DFT results

DFT (PBEsol) run on w-InN finished: unit-cell parameter a = 3.532 Å, unit cell dimension c = 5.707 Å, calculated density = 6.941 g/cm³, nearest-neighbor distance averaged over all atoms = 2.153 Å, shortest interatomic contact = 2.153 Å; vs measured: a = 3.544 Å (wurtzite, 300 K), density 6.89 g/cm³ (hexagonal)
DFT (PBE) run on HgAs2O6 [P-31m] finished: unit-cell parameter a = 4.959 Å, unit cell dimension c = 5.115 Å, calculated density = 6.805 g/cm³, nearest-neighbor distance averaged over all atoms = 1.932 Å, shortest interatomic contact = 1.872 Å; vs measured: a = 4.85, c = 4.985 Å (293 K, diffraction)
DFT (PBE) run on ScMnAu4 [C2/m] finished: unit-cell parameter a = 9.420 Å, lattice parameter b = 3.588 Å, unit cell dimension c = 6.779 Å, calculated density = 13.79 g/cm³, nearest-neighbor distance averaged over all atoms = 2.822 Å, ∠(a, c) of the conventional cell = 111.0 degrees
DFT (PBE) run on Mg5ZnO6 [C2/m], P substituting for O (next to 6 Mg), 1 in 12 finished: unit-cell parameter a = 16.24 Å, lattice parameter b = 3.084 Å, unit cell dimension c = 5.362 Å, average nearest-neighbor distance at the 6-coordinate dopant site = 2.364 Å, volumetric strain based on volume per atom = 9.032 %
DFT (PBEsol) run on TaMnSi [P31m], As_Si defect (next to 6 Mn and 3 Ta), site fraction 1/9 finished: unit-cell parameter a = 6.311 Å, unit cell dimension c = 3.509 Å, average nearest-neighbor distance at the 9-coordinate dopant site = 2.472 Å, volumetric strain based on volume per atom = 0.477 %
DFT (PBE) run on CoNi3Si8 [P4/mmm], Al_Ni defect (site 1 of 2), site fraction 1/12 finished: unit-cell parameter a = 3.808 Å, unit cell dimension c = 11.18 Å, average nearest-neighbor distance at the 8-coordinate dopant site = 2.521 Å, volumetric strain based on volume per atom = 2.323 %
r2SCAN meta-GGA run on CuCrS2 [R3m] finished: unit-cell parameter a = 3.512 Å, unit cell dimension c = 18.34 Å, calculated density = 4.567 g/cm³, nearest-neighbor distance averaged over all atoms = 2.281 Å, shortest interatomic contact = 2.188 Å; vs measured: a = 3.473, c = 18.616 Å (4 K, diffraction)
DFT (PBEsol) run on M'-type LuTaO4 finished: unit-cell parameter a = 5.057 Å, lattice parameter b = 5.386 Å, unit cell dimension c = 5.230 Å, calculated density = 9.851 g/cm³, nearest-neighbor distance averaged over all atoms = 1.971 Å, ∠(a, c) of the conventional cell = 96.40 degrees; vs measured: a = 5.237, b = 5.424, c = 5.058 Å (M'-type fergusonite, P2/a, ceramic, P2/a setting, powder XRD, on the paper's own axes); LuTaO4 (phase not stated): density 9.75 g/cm³
DFT (PBEsol) run on RuCoSi2 [P21] finished: unit-cell parameter a = 4.560 Å, lattice parameter b = 4.561 Å, unit cell dimension c = 4.567 Å, calculated density = 7.559 g/cm³, nearest-neighbor distance averaged over all atoms = 2.322 Å, ∠(a, c) of the conventional cell = 90.23 degrees
DFT (PBE) run on In2GaAl2As5 [Cm], Si_As defect (next to 1 Al and 3 In), site fraction 1/15 finished: unit-cell parameter a = 7.217 Å, lattice parameter b = 4.173 Å, unit cell dimension c = 17.31 Å, average nearest-neighbor distance at the 4-coordinate dopant site = 2.524 Å, volumetric strain based on volume per atom = -0.251 %
DFT (PBEsol) run on 18R-ZnS [R3m], As_S defect (site 3 of 6), As doping level: 5.56% finished: unit-cell parameter a = 3.788 Å, unit cell dimension c = 56.16 Å, average nearest-neighbor distance at the 4-coordinate dopant site = 2.382 Å, volumetric strain based on volume per atom = 0.765 %
rev-vdW-DF2 run on 1T-CrTe2 finished: unit-cell parameter a = 3.794 Å, unit cell dimension c = 6.070 Å; vs measured: a = 3.79, c = 6.1 Å (1T, quoted from earlier experiment)
DFT (PBE) run on half-Heusler NiMnSb finished: unit-cell parameter a = 5.909 Å; vs measured: a = 5.929 Å
DFT (PBEsol) run on HfMoFe2Sb2 [R3m] finished: unit-cell parameter a = 4.187 Å, unit cell dimension c = 20.34 Å
DFT (PBEsol) run on Hf3ZrO8 [P1] finished: unit-cell parameter a = 5.091 Å, lattice parameter b = 5.172 Å, unit cell dimension c = 5.258 Å
DFT (PBEsol) run on Cd3Zn3S5Se [P3m1] finished: unit-cell parameter a = 3.977 Å, unit cell dimension c = 19.68 Å
DFT (PBEsol) run on BaZnAsF [P4/nmm] finished: unit-cell parameter a = 4.203 Å, unit cell dimension c = 9.450 Å; vs measured: a = 4.235, c = 9.543 Å (powder XRD)
DFT (PBEsol) run on In2NP [R3m] finished: unit-cell parameter a = 3.820 Å, unit cell dimension c = 19.16 Å, calculated density = 5.650 g/cm³, nearest-neighbor distance averaged over all atoms = 2.268 Å, shortest interatomic contact = 2.165 Å
DFT (PBEsol) run on K2AgBiSb2 [P-4m2], Pb_Bi defect, site fraction 1/4 finished: unit-cell parameter a = 4.932 Å, unit cell dimension c = 8.128 Å, average nearest-neighbor distance at the 4-coordinate dopant site = 3.005 Å, volumetric strain based on volume per atom = -0.106 %
r2SCAN meta-GGA run on LaCu2Ge2 [I4/mmm] finished: unit-cell parameter a = 4.222 Å, unit cell dimension c = 10.14 Å; vs measured: a = 4.265, c = 10.17 Å (CeAl2Ga2 type)
DFT (PBEsol) run on MnFe5 [P2/m] finished: unit-cell parameter a = 2.401 Å, lattice parameter b = 3.943 Å, unit cell dimension c = 6.831 Å, calculated density = 8.582 g/cm³, nearest-neighbor distance averaged over all atoms = 2.398 Å, ∠(a, c) of the conventional cell = 90.03 degrees
DFT (PBE) run on LaPt2Si2 [P4/nmm], Ge_Si defect (4-fold site), Ge doping level: 25% finished: unit-cell parameter a = 4.353 Å, unit cell dimension c = 9.922 Å, average nearest-neighbor distance at the 4-coordinate dopant site = 2.514 Å, volumetric strain based on volume per atom = 1.744 %
DFT-LDA run on VMn [Pm-3m] finished: unit-cell parameter a = 2.812 Å, calculated density = 7.907 g/cm³, nearest-neighbor distance averaged over all atoms = 2.435 Å, shortest interatomic contact = 2.435 Å; vs measured: a = 2.9 Å (diffraction)
DFT (PBE) run on ZrTiO4 [I41/amd] finished: unit-cell parameter a = 6.848 Å, unit cell dimension c = 6.428 Å, calculated density = 4.474 g/cm³, nearest-neighbor distance averaged over all atoms = 1.864 Å, Zr–neighbour distance averaged over the 8 closest atoms = 2.259 Å; vs measured: ZrTiO4 (orthorhombic, Pbcn): density 5.15 g/cm³ (theoretical density from unit cell)
DFT (PBEsol) run on eta-AuSn4 [Ccce], Pt_Au defect, Pt doping level: 16.7% finished: unit-cell parameter a = 6.495 Å, lattice parameter b = 11.88 Å, unit cell dimension c = 6.395 Å, average nearest-neighbor distance at the 8-coordinate dopant site = 2.797 Å, volumetric strain based on volume per atom = -0.700 %
DFT (PBEsol) run on L12 Fe3Ni [Pm-3m] finished: unit-cell parameter a = 3.516 Å, calculated density = 8.641 g/cm³, nearest-neighbor distance averaged over all atoms = 2.486 Å, shortest interatomic contact = 2.486 Å
DFT (PBEsol) run on Sn2GeSeTe2 [P3m1] finished: unit-cell parameter a = 4.270 Å, unit cell dimension c = 10.58 Å
DFT (PBEsol) run on Ti2InN3 [P-3m1] finished: unit-cell parameter a = 3.068 Å, unit cell dimension c = 7.663 Å, calculated density = 6.716 g/cm³, nearest-neighbor distance averaged over all atoms = 2.156 Å, shortest interatomic contact = 2.103 Å
DFT (PBE) run on InGaAlN3 [P3m1] finished: unit-cell parameter a = 3.293 Å, unit cell dimension c = 8.146 Å
r2SCAN meta-GGA run on MgZn2Te3 [P3m1], P_Te defect (next to 1 Mg and 3 Zn), P doping level: 8.33% finished: unit-cell parameter a = 4.351 Å, unit cell dimension c = 10.72 Å, average nearest-neighbor distance at the 4-coordinate dopant site = 2.389 Å, volumetric strain based on volume per atom = -3.059 %
PBE+D3(BJ) run on CdSnS2 [R3m] finished: unit-cell parameter a = 4.064 Å, unit cell dimension c = 22.55 Å, calculated density = 4.561 g/cm³, nearest-neighbor distance averaged over all atoms = 2.547 Å, avg. interlayer spacing = 7.516 Å
DFT (PBE) run on V6GeSi [Pm-3] finished: unit-cell parameter a = 4.732 Å